Simulation summary

According to DFT (r2SCAN), tetragonal lanthanum manganese oxide La₂MnO₄ (P4₂/ncm) has a magnetic moment of 0.00 μ_B/atom.
Experiment gives TiO2 (P42/mnm) a volume of 10.39 Å³/atom (diffraction). According to PET-OMat-S+D3(BJ) (machine-learned potential), tetragonal titanium dioxide (P4₂/nmc) has a mean atomic volume of 9.9 Å³/atom.
In the lab, ScPb2TaO6 (Fm-3m) shows a highest zone-centre phonon of 823 cm⁻¹ (single crystal, Raman scattering). According to PET-OMat-S (machine-learned potential), ScPb2TaO6 (C2/m) (remark: without LO-TO splitting) has an ω_max(Γ) of 780 cm-1.
At the MACE-MPA-0 (machine-learned potential) level, monoclinic VW₃MoC₄N (Cm) (+2.25% uniaxial strain along [100]) shows a mean atomic volume of 10.1 Å³/atom.
According to r²SCAN+rVV10, orthorhombic platinum cadmium aluminum arsenide Pt₃Cd₃AlAs (Pmm2) has a density of states N(E) averaged over approximately EF ± 0.2 eV of 0.268 states/eV per atom.
At the rSCAN level, Zn3Ge2 (P4/mbm) shows a calculated band gap of 0.00 eV.
Experimentally, ZnSO4 (Pnma) has a volume of 11.55 Å³/atom (diffraction). According to r²SCAN+rVV10, cubic zinc sulphate (F4̄3m) has a mean atomic volume of 19.6 Å³/atom.
According to PET-OMAD-S (machine-learned potential), SnGe (R-3m) has a mean atomic volume of 28.8 Å³/atom.
According to DFT (PBEsol), spinel Y₂CdS₄ (at 1.5 GPa) (remark: without LO-TO splitting) has an ω_max(Γ) of 343 cm-1.
According to DFT (PBEsol), monoclinic Cd₄S₃Se (Pm) has a calculated band gap of 0.78 eV.
In experiments on Ga2Te3 (α, cubic, F-43m), the hole mass is 0.23 m_e. According to GLLB-SC, monoclinic gallium(III) telluride (Cc) has a hole effective mass (harmonic mean over directions) of 0.250 m_0.
Experiment gives ZnTe (F-43m) a shear modulus of 23.4 GPa and a Young's modulus of 61.1 GPa. At the PET-OMAD-S (machine-learned potential) level, hexagonal zinc telluride (P6₃mc) shows a VRH shear modulus G of 23.30 GPa, a Hill-averaged Young's modulus of 60.21 GPa, a C11 of 81.17 GPa, a C12 of 36.54 GPa, a C13 of 26.26 GPa and a C33 of 94.03 GPa.
As measured, HfN (Fm-3m) has a = 4.52 Å (experimental value quoted from Structure Reports) and a density of 13.94 g/cm³ (cubic, theoretical density). According to DFT (LDA), rock-salt HfN (Fm-3m) has an a-axis length of 4.464 Å, a mass density of 14.38 g/cm³, an average nearest-neighbor distance ⟨dNN⟩ of 2.232 Å, a d_min(N–first shell) of 2.232 Å and a maximum first-shell N–neighbour separation r_max of 2.232 Å.
According to DFT (PBE), tetragonal lanthanum oxytelluride (I4/mmm) (+1% biaxial strain in the (001) plane) has a lowest zone-center optical phonon frequency (negative if imaginary) of 62.51 cm-1 and an average ε∞ of 7.029.
According to DFT (r2SCAN), monoclinic PdPt₃SiGe₃ (Pm) (+1.6% biaxial strain in the (010) plane) has a density of states N(E) averaged over approximately EF ± 0.2 eV of 0.240 states/eV per atom.
At the DFT (PBEsol) level, rhombohedral cadmium manganese selenide Cd₄MnSe₅ (R3m) (at 2 GPa) shows a density of states N(E) averaged over approximately EF ± 0.2 eV of 0.011 states/eV per atom and a largest single-site spin moment (m_max) of 4.261 μB.
At the DFT (PBEsol) level, rhombohedral indium gallium magnesium oxide InGaMgO₄ (R3m) (+1.5% biaxial strain in the (0001) plane) shows a (0001) out-of-plane strain of -1.379 %.
At the DFT (PBEsol) level, tetragonal intermetallic MnCoPd₃Ni₃ (P4̄m2) (+3% biaxial strain in the (100) plane, other dimensions held) shows a density of states N(E) averaged over approximately EF ± 0.2 eV of 1.166 states/eV per atom, a near-EF spin polarization of -66.61 %, a largest single-site spin moment (m_max) of 3.613 μB and a mean in-plane stress (negative in compression) of 10.73 GPa.
According to WC, WS3 (P6/mmm) has a density of states N(E) averaged over approximately EF ± 0.4 eV of 0.537 states/eV per atom.
At the optB88-vdW level, rhombohedral lithium aluminum disulfide (R3m) (on the lattice of LiGaS2) (remark: doubtful) shows a hole effective mass (harmonic mean over directions) of 0.928 m_0.
At the DFT (PBE) level, orthorhombic intermetallic Ni₆InPb (Pmm2) shows a mean atomic volume of 13.3 Å³/atom.
According to DFT (r2SCAN), Au2Ge2S5 (P-3m1) (remark: doubtful) has a density of states N(E) averaged over approximately EF ± 0.2 eV of 0.506 states/eV per atom.
At the SevenNet-0 (machine-learned potential) level, Mg2Co3O5 (I-4m2) (remark: without LO-TO splitting) shows an ω_max(Γ) of 523 cm-1.
According to DFT (r2SCAN), tetragonal lanthanum scandium aluminum oxide La₂ScAlO₆ (P4/mmm) (at 2.5 GPa) has a volume strain εV of -1.283 %.
At the PBE+D3 level, rhombohedral BiSbTe₃ (R3m) shows a mean atomic volume of 33.9 Å³/atom.
According to SCAN, a two-dimensional crystal of platinum disulfide (remark: without LO-TO splitting) has an ω_max(Γ) of 345 cm-1.
At the DFT (PBEsol) level, monoclinic HfPbSi₄N₈ (Pm) shows a ΔEf of -0.73 eV/atom.
At the DFT (PBE) level, MgCd2ZnTe4 (Cm) (-2% biaxial strain in the (001) plane) shows a strain energy of 4.742 meV per atom and a mean in-plane stress (negative in compression) of -1.073 GPa.
At the DFT (PBE) level, tetragonal tin carbide SnC₃ (P4̄m2) shows an incompressibility of 197 GPa.
According to DFT (PBE), orthorhombic intermetallic Hf₄Zr₃Sn (Pmm2) (-1.5% uniaxial strain along [010], other dimensions held) has a density of states N(E) averaged over approximately EF ± 0.2 eV of 0.897 states/eV per atom, a strain energy of 2.977 meV per atom and a σ (uniaxial, tension positive) of -2.936 GPa.
According to DFT (PBE), tetragonal rubidium tantalum selenide Rb₃TaSe₄ (I4̄2m) has a mass density of 3.333 g/cm³, an average nearest-neighbor distance ⟨dNN⟩ of 2.797 Å, an a-axis length of 7.385 Å, a c-axis length of 13.77 Å and a mean Ta-site bond distance (CN = 4) of 2.418 Å.
At the DFT (PBEsol) level, hexagonal close-packed zirconium shows a density of states N(E) averaged over approximately EF ± 0.2 eV of 1.022 states/eV per atom and an average band velocity magnitude at EF of 3.338 10⁵ m/s.